Simulation summary

Formula & Space group & Case & Theory & Remark & CBM effective mass [m_0] & experimental value \\
\hline
tetragonal BaCaZr$_2$O$_6$ & P4/mmm & keeping the SrCaZr$_2$O$_6$ lattice & DFT (PBE) & - & 0.50 & - \\
trigonal GaB$_2$N$_2$P & P3m1 & - & DFT (PBEsol) & - & 0.42 & - \\
K4ZnP2 & R-3m & - & r2SCAN meta-GGA & - & 0.30 & - \\
tetragonal ordered Hf$_{0.75}$Zr$_{0.25}$O$_2$ & P$\bar{4}$m2 & under 12 GPa & DFT (PBE) & - & 0.94 & - \\
tetragonal Na$_3$NbO$_8$ & I$\bar{4}$2m & - & WC & - & 2.27 & - \\
hexagonal PbBe$_3$O$_4$ & P$\bar{6}$2c & - & DFT (PBE) & - & 1.58 & - \\
rhombohedral AlBPSb & R3m & - & PBEsol+D3(BJ) & - & 0.31 & - \\
tetragonal SrHfO$_3$ & I4/mcm & - & DFT (PBE) & - & 0.63 & - \\
hexagonal BN & - & - & r2SCAN meta-GGA & - & 0.55 & - \\
monoclinic Si$_5$Ge$_7$ & C2 & - & DFT (PBEsol) & doubtful & 0.16 & - \\
TiO2(B) & C2/m & +3% biaxial strain in the (001) plane & DFT (PBEsol) & doubtful & 3.04 & unstrained TiO2 (anatase, I41/amd): electron mass = 1 m_e (approximate) \\
tetragonal ScPb$_2$SbO$_6$ & P4/mmm & - & r2SCAN meta-GGA & - & 0.30 & - \\
trigonal ordered ZnS$_{0.5}$Se$_{0.5}$ & P3m1 & -1.6% biaxial strain parallel to (0001) & LAK & - & 0.19 & - \\
Na2La2Si3O10 & I4/mmm & - & r2SCAN meta-GGA & - & 1.24 & - \\
monoclinic BiSb$_3$Se$_4$Te$_2$ & Pm & +3% equibiaxial strain in (001), other strain components zero & PBE+D3 & - & 0.14 & - \\
trigonal CuI & P3m1 & +2% biaxial strain parallel to (0001) & PBE+D3 & - & 0.22 & unstrained CuI (F-43m): electron mass = 0.3 m_e (quoted handbook value) \\
lanarkite (Pb$_2$SO$_5$) & - & ε_[010] = -1%, uniaxial & DFT (PBE) & - & 0.58 & - \\
monoclinic Sn$_3$GeSi$_2$N$_8$ & Pm & -1.6% biaxial strain parallel to (010) & PBE+D3(BJ) & - & 0.26 & - \\
ScBiSb$_2$Te$_6$ & - & nanosheet & DFT (PBEsol) & doubtful & 0.25 & - \\
orthorhombic Hf$_2$GeO$_6$ & Immm & - & DFT (PBE) & - & 0.53 & - \\
tetragonal SiTe$_2$ & I$\bar{4}$2d & - & rev-vdW-DF2 & - & 0.41 & - \\
Cd2ZnF6 & Immm & at 12 GPa & DFT (PBEsol) & - & 0.37 & - \\
monoclinic ordered InSe$_{0.25}$S$_{0.75}$ & Pm & +3.6% [001]/[010] shear strain & MS2 & doubtful: the k-points may have missed a band edge, or a crossing of bands & 0.35 & - \\
tetragonal ScInAl$_2$N$_4$ & P4/mmm & - & DFT-LDA & doubtful: the gap is so narrow that the bands may be inverted & 0.26 & - \\